Calculated properties

| formula | space group | system | theory | remark | result | experiment |
|---|---|---|---|---|---|---|
| NaTePO5 | P-1 | fluorine dopant on an oxygen site (site 5 of 5), substitution level 1/20 | DFT (PBEsol) | - | net spin moment of the cell 1 μB; largest spin moment on one atom 0.156 μB | - |
| Sn2La2Sr | P4/mbm | (100)-oriented surface, 4.5 Å thick film | DFT (r2SCAN) | - | mean distance to the nearest neighbour 3.160 Å; distance between the film's outermost nuclei 3.267 Å; shortest distance between two atoms 2.948 Å | - |
| cesium nickel bromide | P63/mmc | (11-20)-oriented surface, 11.1 Å thick film | r²SCAN+rVV10 | - | net magnetic moment 0.40 μB per atom | - |
| PdZr2Se6 | C2/m | - | DFT (r2SCAN) | - | formation energy -1.02 eV per atom | - |
| arsenic pentaselenide | Fdd2 | phosphorus dopant on a selenium site (next to 1 As and 1 Se), substitution level 1/20 | DFT (r2SCAN) | - | calculated gap between filled and empty levels 1.005 eV | - |
| ZnCu2GeSe3Te | Cm | - | PET-MAD-S 1.6 (machine-learned potential) | - | volume 23.1 Å³ per atom | - |
| ZnWO4 | P2/c | Sn substituting for Zn, 1 in 4 | WC | doubtful: it includes the strain energy of another functional's geometry | substitution energy 1.53 eV | - |
| SnIrMn | F-43m | - | DFT (r2SCAN) | - | lattice constant a 6.152 Å; density 10.44 g/cm³; mean distance to the nearest neighbour 2.664 Å; mean distance from Ir to its 8 nearest neighbours 2.664 Å | a = 6.182 Å (diffraction) |
| cinnabar-type mercury selenide | P3221 | tin dopant on a mercury site, substitution level 1/12 | vdW-DF3-opt2 | - | calculated widest gap near the Fermi level 0.293 eV; calculated gap between filled and empty levels 0.293 eV | undoped HgSe (F-43m): band gap 0.0 eV (zero-gap material) |
| NiZnMg2O4 | Pm | - | PBEsol+SOC | - | density of states within about 0.4 eV of the Fermi level 0.284 states/eV per atom; largest spin moment on one atom 1.506 μB; largest orbital moment on one atom, in size 0.200 μB | - |
| HfTa2Si2 | P4/mbm | - | hybrid DFT (HSE06) | - | density of states within about 0.4 eV of the Fermi level 0.204 states/eV per atom | - |
| tialite (aluminum titanate) | - | selenium dopant on an oxygen site (next to 2 Al and 1 Ti), substitution level 1/30 | hybrid DFT (HSE06) | - | calculated widest gap near the Fermi level 3.418 eV; calculated gap between filled and empty levels 3.418 eV | - |
| GaAg2Ca3 | P4/mmm | - | GAM | - | formation energy -0.20 eV per atom | - |
| In2Rh | - | (10-10) slab, ~13 Å thick, outermost In replaced by Ga | DFT (r2SCAN) | - | calculated band gap 0.00 eV | - |
| VCuZn6 | P4/mmm | neutral V-on-Zn antisite (next to 2 Cu, 2 V and 8 Zn), 32-atom cell, from the pure elements | DFT (r2SCAN) | - | formation energy 0.31 eV | - |
| GaAl4PSb4 | Imm2 | - | DFT (r2SCAN) | - | hole mass (harmonic mean over directions) 0.309 m_e | - |
| Mn2CrSrF8 | Cmmm | (100)-oriented surface, 3.5 Å thick film | DFT (PBEsol) | not the ground state | largest spin moment on one atom 4.162 μB | - |
| VCsI3 | P63/mmc | neutral vanadium self-interstitial, 30-atom supercell, referenced to the pure elements | PET-OMat-S+D3(BJ) (machine-learned potential) | not the ground state | formation energy 2.82 eV | - |
| AlCu5Ag6 | Amm2 | neutral oxygen in an interstitial position, 36-atom supercell, referenced to the pure elements | DFT (LDA) | doubtful: it includes the strain energy of another functional's geometry | formation energy -3.22 eV | - |
| BeCd2ZnS4 | R3m | (11-20) surface, 7.7 Å film | hybrid DFT (HSE06) | - | surface energy 0.25 J/m² | - |
| Pb4SnSi | Cm | - | DFT (r2SCAN) | - | density of states within about 0.4 eV of the Fermi level 0.217 states/eV per atom | - |
| Ir4PdTi11 | Immm | short dopant–dopant distance | DFT (r2SCAN) | - | shortest distance between the two Pd atoms 2.635 Å | - |
| Mg5AgSn4 | P4/mmm | - | DFT (PBEsol) | - | bulk modulus 48 GPa | - |
| Cu3NiCo | - | (11-20) slab, ~7 Å thick, outermost Co replaced by Ru | hybrid DFT (HSE06) | doubtful | work function 4.26 eV | - |
| Sr2Pd3AsP2 | Immm | neutral Pd vacancy (site 2 of 4), 32-atom cell, from the pure elements | rev-vdW-DF2 | doubtful: it includes the strain energy of another functional's geometry | formation energy 0.98 eV | - |
| Bi2InCu2Se2O4 | I4/mmm | - | hybrid DFT (HSE06) | - | density of states within about 0.4 eV of the Fermi level 0.167 states/eV per atom | - |
| KLi2F3 | I4/mmm | (100) surface, 9.4 Å film | N12-SX | - | electron affinity 0.97 eV | - |
| Sn2SbSe4 | Fdd2 | (100)-oriented surface, 10.4 Å thick film | rMS-RPBEl | - | work function 5.02 eV | - |
| Ti2HfSiC4 | P3m1 | (11-20)-oriented surface, 6.7 Å thick film | hybrid DFT (HSE06) | - | mean distance to the nearest neighbour 1.930 Å; distance between the film's outermost nuclei 5.258 Å; shortest distance between two atoms 1.786 Å | - |
| CuAg3 | R-3m | - | EAM (force field) | without LO-TO splitting | highest zone-center phonon frequency 240 cm⁻¹ | - |
| Sn3Pt7 | C2/m | (100)-oriented surface, 15.2 Å thick film | DFT (r2SCAN) | - | density of states within about 0.2 eV of the Fermi level 0.326 states/eV per atom | - |
| PuK2Cl6 | C2/m | - | PBEsol+SOC | - | net magnetic moment 0.41 μB per atom | - |